Simulation summary

Within LDA, BAlAs2 (space group Pmm2) (-3% equibiaxial strain in (001)) is found to have a volume of 16.9 Å³/atom. coesite (silicon(IV) oxide) (space group C2/c) (-1% equibiaxial strain in (010)) was studied in vdW-DF3-opt1, where its volume equals 11.3 Å³/atom. When unstrained SiO2 (C2/c) is measured, the volume is 11.39 Å³/atom (diffraction). Within r²SCAN, chalcopyrite MgSiP2 (space group I-42d) (at 0.5 GPa) is found to have a volume of 20.6 Å³/atom. In experiments on MgSiP2 (I-42d) at ambient pressure, the volume is 20.65 Å³/atom (diffraction). W3Cu (space group Pm-3n) was studied in EAM (force field), where its volume equals 15.7 Å³/atom. Within HSE, Mn2OsC6As6 (space group P-31m) is found to have a volume of 22.7 Å³/atom. Within TPSS, Mo2Cu (space group I4/mmm) is found to have a volume of 14.5 Å³/atom. Li2NaInCl6 (space group R3) (-0.8% biaxial strain in the (10-10) plane) was studied in HSE, where its volume equals 22.2 Å³/atom. Within r²SCAN, TiWCN (space group Pmn21) is found to have a volume of 10.1 Å³/atom. Within r2SCAN+rVV10, CaZrN2 (space group R-3m) (at 3 GPa) is found to have a volume of 13.0 Å³/atom. Within r²SCAN, SiGe4C (space group P3m1) (external pressure of 3 GPa) is found to have a volume of 18.2 Å³/atom. Within LDA, SrCuTeF (space group P4/nmm) (-2.4% uniaxial strain along [100]) is found to have a volume of 19.0 Å³/atom. Within r²SCAN, WMoPt2 (space group Pmm2) is found to have a volume of 15.2 Å³/atom. Within r2SCAN+rVV10, BiGaO2S (space group P4mm) is found to have a volume of 16.0 Å³/atom. SrPdPt2O6 (space group Cmmm) (+3% equibiaxial strain in (100)) was studied in SevenNet-0 (machine-learned potential), where its volume equals 13.3 Å³/atom. PbSi7C8 (space group P-4m2) was studied in r²SCAN, where its volume equals 11.2 Å³/atom. TiSnS4 (space group I-4) was studied in PET-MAD-S 1.6+D3(BJ) (machine-learned potential), where its volume equals 25.7 Å³/atom.